Computed values

Crystal & Symmetry & System & Method & Atomic volume [Å3/atom] & lab value \\
\hline
LaPdCu2 & No. 160 & - & optB88-vdW & 19.6 & - \\
Zr5Li & P4/mmm & - & PBEsol & 21.5 & - \\
Ta2CrIr & No. 123 & P = 16 GPa & HSEsol & 14.2 & - \\
CoNiGeSi3 & R3m & - & HSE06 & 13.0 & - \\
ordered Cs1.5Rb0.5AuAs0.5P0.5 & No. 6 & - & PBEsol & 33.5 & - \\
BeCu2GeS4 & No. 121 & - & HSE06 & 17.3 & - \\
Y2ScCu3O6 & No. 12 & - & PBEsol & 14.2 & - \\
B1 KF & - & +0.8% biaxial strain parallel to (111) & PBEsol & 18.9 & unstrained KF (Fm-3m): volume = 19.11 Å³/atom (diffraction) \\